Crystal	Space group	System	Theory	Remark	Result	experimental value
HfW2VN2	P4mm	at 2 GPa	DFT (LDA)	-	length of lattice vector a 3.056 Å; c-axis length 7.472 Å; ρ_calc 14.88 g/cm³; average distance from each atom to its closest neighbor 2.115 Å; shortest N nearest-neighbour distance 1.974 Å; largest N–ligand distance in the first coordination shell 2.240 Å	-
α′-Ag3In	Pm-3m	+3% uniaxial strain along [001]	rVV10	doubtful: the k-mesh, or the interpolation on it, may be too coarse	minimum optical phonon frequency ω_min at the Γ point (imaginary modes negative) 79.24 cm^-1	-
tetragonal WTiO₄	I4̄m2	-	DFT-r2SCAN	-	length of lattice vector a 3.911 Å; c-axis length 8.638 Å; ρ_calc 7.433 g/cm³; average distance from each atom to its closest neighbor 1.957 Å; shortest Ti nearest-neighbour distance 1.958 Å; largest Ti–ligand distance in the first coordination shell 2.102 Å	-
M'-LuTaO₄	-	-	DFT-r2SCAN	-	harmonic average of the effective mass of holes over crystal directions 2.033 m_0	-
β-cristobalite SiO₂	Fd3̄m	+2.4% uniaxial strain along [001]	Vashishta (force field)	-	V/N 17.4 Å³ per atom	unstrained SiO2 (Fd-3m): volume 15.04 Å³/atom (diffraction)
YScInN3	I4mm	-	revPBE	-	V/N 13.5 Å³ per atom	-
cubic YPb₃	Pm3̄m	-	r²SCAN+rVV10	-	V/N 28.3 Å³ per atom	volume 27.89 Å³/atom (diffraction)
rhombohedral TlBiTe₂	R3̄m	-	DFT (LDA)	without LO-TO splitting	highest-frequency Γ mode without LO–TO splitting 113 cm^-1	-
ScGe2SbTe5	P3m1	+3.6% uniaxial strain along [11-20]	rev-vdW-DF2	-	mean lateral strain ε_lat -0.978 %	-
2H-WSe₂	P6₃/mmc	-1% biaxial strain in the (0001) plane	DFT (LDA)	-	harmonic average of the effective mass of holes over crystal directions 0.917 m_0; energy relative to the unstrained structure 3.055 meV atom⁻¹; ⟨σ∥⟩ (tension positive) -2.548 GPa	WSe2 (1H monolayer, P63/mmc): hole mass 0.4 m_e (monolayer, doped, scanning SET compressibility)
trigonal TaNbN₂	P3̄m1	-1.2% biaxial strain in the (0001) plane	PET-OMAD-S (machine-learned potential)	-	energy relative to the unstrained structure 5.855 meV atom⁻¹; ⟨σ∥⟩ (tension positive) -7.709 GPa	-
rhombohedral CaZrP₂	R3̄m	-	BLYP	-	minimum optical phonon frequency ω_min at the Γ point (imaginary modes negative) 120.7 cm^-1	-
rhombohedral La₂CrAlO₆	R3̄	-	PET-OMat-S (machine-learned potential)	-	V/N 11.7 Å³ per atom	-
monoclinic MgZn₂S₃	Cc	+3.6% shear strain between [001] and [010]	DFT (LDA)	-	average distance from each atom to its closest neighbor 2.315 Å; shortest Zn nearest-neighbour distance 2.293 Å; largest Zn–ligand distance in the first coordination shell 2.315 Å	-
Ag2ZnSiSe4	I-4	+2% uniaxial strain along [100]	MACE-MPA-0 (machine-learned potential)	-	V/N 25.0 Å³ per atom	-
CoNiAl2	P21	-2% uniaxial strain along [100]	EAM (force field)	-	energy relative to the unstrained structure 2.235 meV atom⁻¹; uniaxial stress (tension positive) -3.979 GPa	-
tetragonal TiNbN₂	P4/mmm	-	DFT-PBEsol	-	length of lattice vector a 3.041 Å; c-axis length 4.296 Å; ρ_calc 7.053 g/cm³; average distance from each atom to its closest neighbor 2.148 Å; shortest Nb nearest-neighbour distance 2.148 Å; largest Nb–ligand distance in the first coordination shell 2.151 Å	-
KLiPb2Cl6	P4/mmm	-	PET-MAD-S 1.6 (machine-learned potential)	-	minimum optical phonon frequency ω_min at the Γ point (imaginary modes negative) -166.1 cm^-1	-
monoclinic ZrTi₃Si₄	Pm	-	DFT-PBEsol	-	V/N 15.3 Å³ per atom	-
triclinic CuMnO₂	P1̄	-	TPSS	doubtful	harmonic average of the effective mass of holes over crystal directions 3.248 m_0	-
orthorhombic SnPbSi₂O₈	Imm2	on the lattice of SnGeSi2O8	WC	-	calculated electronic band gap 2.37 eV	-
trigonal ZrPtS₂Se₂	P3m1	-	PET-OMat-S (machine-learned potential)	doubtful: it includes the strain energy of another functional's geometry	formation energy from the elements -0.96 eV atom⁻¹	-
La2YScO6	P3m1	-	AM05	-	harmonic average of the effective mass of holes over crystal directions 3.950 m_0	-
GaAl3N4	P3m1	+1.6% uniaxial strain along [0001], other dimensions held	DFT-r2SCAN	-	energy relative to the unstrained structure 3.284 meV atom⁻¹; uniaxial stress (tension positive) 6.292 GPa	-
monoclinic Pt₄PdNi₃Si₈	Pm	-0.8% biaxial strain in the (001) plane	DFT (LDA)	-	D(E) averaged from about 0.4 eV below to about 0.4 eV above EF 0.259 states/eV per atom; energy relative to the unstrained structure 1.717 meV atom⁻¹; ⟨σ∥⟩ (tension positive) -2.419 GPa	-
tetragonal NbWCr₂N₂	P4/nmm	-1.5% biaxial strain in the (100) plane	DFT-PBEsol	-	D(E) averaged from about 0.4 eV below to about 0.4 eV above EF 0.427 states/eV per atom; energy relative to the unstrained structure 8.644 meV atom⁻¹; ⟨σ∥⟩ (tension positive) -8.825 GPa	-
trigonal MgPbZnS₃	P3m1	-	PET-MAD-S 1.6 (machine-learned potential)	-	bulk modulus B 75 GPa	-
orthorhombic InGa₂Al₂Sb₅	Imm2	at 2 GPa	DFT-PBEsol	-	largest Al–ligand distance in the first coordination shell 2.644 Å; relative volume change -3.569 %	-
Fe₂SbPSe₆	-	free-standing 2D crystal, on the lattice of Mn2SbPSe6	DFT-PBE	-	D(E) averaged from about 0.2 eV below to about 0.2 eV above EF 0.755 states/eV per atom; near-EF spin polarization -81.79 %; largest local magnetic moment (spin contribution) 0.892 Bohr magnetons	-
hexagonal FePd	P6₃/mmc	+1% biaxial strain in the (0001) plane	DFT-PBEsol	-	net spin moment 1.59 μB/atom	unstrained Fe0.5Pd0.5 (alloy, Fm-3m): saturation moment per atom 1.586 μB
orthorhombic Al₂AsSb	Pmm2	-	DFT-r2SCAN	-	formation energy from the elements -0.42 eV atom⁻¹	-
orthorhombic Co₃Ni₅B₄	Amm2	-3% biaxial strain in the (001) plane, other dimensions held	DFT-PBEsol	-	calculated electronic band gap 0.00 eV	-